Calculated properties

ordered In0.4Ga0.6P0.4As0.6 [Imm2], uniaxially strained by -3% along [001] by PBEsol → hole effective mass (harmonic mean over directions) 0.081 m_e, ΔE vs. the undeformed cell 4.596 meV atom⁻¹, uniaxial stress (tension positive) -1.982 GPa
Mg4 N4 V1 [P-43m], non-spin-polarized by LDA (remark: doubtful: it includes the strain energy of another functional's geometry) → energy relative to the ferromagnetically initialized configuration 31.30 meV per V atom
Cl6 Cu1 K3 Na1 [R-3m] by LDA (remark: doubtful: it includes the strain energy of another functional's geometry) → E_f -1.6 eV per atom
Be4 Cd1 S5 [R3m] by r²SCAN → crystal density 3.132 g/cm3, average nearest-neighbor distance ⟨dNN⟩ 2.136 Å, length of lattice vector a 3.553 Å, c 44.92 Å, average distance from the Be site to its 4 nearest neighbors 2.146 Å
ordered Mg0.25Cd0.5Zn0.25S [Pm], biaxially strained by +1.2% in the (001) plane by PBEsol → lowest zone-center optical phonon frequency (negative if imaginary) 44.56 1/cm, one-third of the trace of the high-frequency dielectric tensor 5.584, direction-averaged n(0) 2.363
C3 Sn1 [P-4m2], uniaxially strained by +0.8% along [001] by PBE → ΔE vs. the undeformed cell 0.802 meV atom⁻¹, uniaxial stress (tension positive) 3.358 GPa
CdCl2, sheet, +0.8% biaxial strain in its plane by LAK → conduction band minimum below the vacuum level 3.9 eV
tetragonal zirconia, uniaxially strained by -1.5% along [001] by PET-OMat-S (machine-learned potential) (remark: without LO-TO splitting) → ω_max(Γ) 632 1/cm [observed: unstrained ZrO2 (tetragonal, P42/nmc): highest zone-centre phonon = 648 cm⁻¹ (powder, Raman spectroscopy)]
CoNi7Ge4Si4 [Pm], +2% biaxial strain in the (010) plane by SevenNet-0 (machine-learned potential) → atomic volume 13 Å3/atom
SnSi2CGe2 [Imm2], +2% biaxial strain in the (001) plane by PBEsol (remark: doubtful: the k-mesh, or the interpolation on it, may be too coarse) → electronic DOS in a window of about ±0.2 eV centered on the Fermi energy 0.217 states/eV per atom
hcp iridium [P6_3/mmc], external pressure of 15 GPa by TPSS → electronic DOS in a window of about ±0.2 eV centered on the Fermi energy 1.108 states/eV per atom
Ge1 Hf1 O3 [Amm2] by PET-OMat-S (machine-learned potential) → atomic volume 14 Å3/atom
HfZrSn2S8, sheet by WC → hole effective mass (harmonic mean over directions) 0.349 m_e
hcp Cu [P63/mmc], -0.8% biaxial strain in the (0001) plane by MEAM (force field) → ΔE vs. the undeformed cell 1.411 meV atom⁻¹, mean in-plane stress σ∥ (positive = tensile) -2.457 GPa
yttrium orthoaluminate (YAlO3) [R-3c] by PBE0@PBE → computed smallest valence-to-conduction band gap at the same k-point 7.750 eV
Ge1 O4 Y2 [I4/mmm] by LAK → electronic DOS in a window of about ±0.2 eV centered on the Fermi energy 0.262 states/eV per atom